[HSE06] epsilon-In2S3, +0.5% biaxial strain parallel to (10-10) (remark: without LO-TO splitting): top zone-centre optical mode = 340 cm⁻¹ [experiment: unstrained In2S3 (beta, I41/amd): highest zone-centre phonon = 368 cm⁻¹ (300 K, Raman)]
[EAM (force field)] gamma-TiCu [P4/nmm], -2.4% biaxial strain parallel to (100) (remark: without LO-TO splitting): top zone-centre optical mode = 267 cm⁻¹
[r2SCAN] BeZn4S4Te [R3m], -1.2% uniaxial strain along [11-20] (remark: without LO-TO splitting): top zone-centre optical mode = 593 cm⁻¹
[PET-OMat-S (machine-learned potential)] TiAgAl2 [P4mm] (remark: without LO-TO splitting): top zone-centre optical mode = 298 cm⁻¹
[PBEsol] NaLi2AgI4 [I-42m], -4.5% axial strain in the [110] direction (remark: without LO-TO splitting): top zone-centre optical mode = 291 cm⁻¹
[PBEsol] GaAl3As3Sb [Cm], -1% biaxial strain in the (100) plane (remark: without LO-TO splitting): top zone-centre optical mode = 359 cm⁻¹
[PBEsol] VHfTaC3 [Imm2] (remark: without LO-TO splitting): top zone-centre optical mode = 706 cm⁻¹
[PBEsol] Zn3Al [Pm-3m] (remark: without LO-TO splitting): top zone-centre optical mode = 242 cm⁻¹
[HISS] RbBrCl2 [R-3m] (remark: without LO-TO splitting): top zone-centre optical mode = 292 cm⁻¹
[r2SCAN+D3(BJ)] CrSiTe3 [R-3] (remark: without LO-TO splitting): top zone-centre optical mode = 518 cm⁻¹ [experiment: highest zone-centre phonon = 518 cm⁻¹ (at a low temperature, by Raman spectroscopy, on a single crystal)]
[PBEsol] Na2TlPBr6 [R-3] (remark: without LO-TO splitting): top zone-centre optical mode = 263 cm⁻¹
[r2SCAN] Ni4SnSiO8 [F-43m] (remark: without LO-TO splitting): top zone-centre optical mode = 769 cm⁻¹
[HSE06] Ag2CdGeS2Te2 [Fmm2] (remark: without LO-TO splitting): top zone-centre optical mode = 337 cm⁻¹
[SevenNet-l3i5 (machine-learned potential)] Hf4ZrCu [P4/mmm] (remark: without LO-TO splitting): top zone-centre optical mode = 128 cm⁻¹
[r2SCAN] Au2HgSiS3Te [Cm], +0.75% biaxial strain parallel to (001) (remark: without LO-TO splitting): top zone-centre optical mode = 507 cm⁻¹
[PET-OMAD-S (machine-learned potential)] CuHgGaTe3 [Cm] (remark: without LO-TO splitting): top zone-centre optical mode = 207 cm⁻¹
[r2SCAN] CsLiCu2Br4 [I222] (remark: without LO-TO splitting): top zone-centre optical mode = 306 cm⁻¹
[PBEsol] BaMgOS [P63mc] (remark: without LO-TO splitting): top zone-centre optical mode = 634 cm⁻¹
[r2SCAN] Sc2S2O6ClF [Pm] (remark: without LO-TO splitting): top zone-centre optical mode = 1045 cm⁻¹
[r2SCAN] CsScO2 [R-3m] (remark: without LO-TO splitting): top zone-centre optical mode = 502 cm⁻¹
[PET-OMat-S (machine-learned potential)] LiMgAgTe2 [I-4m2] (remark: without LO-TO splitting): top zone-centre optical mode = 255 cm⁻¹
[PET-OMat-S (machine-learned potential)] TaNb [P2_1/m] (remark: without LO-TO splitting): top zone-centre optical mode = 183 cm⁻¹
[r2SCAN] VGe2 [I4/mmm] (remark: without LO-TO splitting): top zone-centre optical mode = 244 cm⁻¹
[SevenNet-l3i5+D3(BJ) (machine-learned potential)] BaPtAs2O8 [C2/m] (remark: without LO-TO splitting): top zone-centre optical mode = 871 cm⁻¹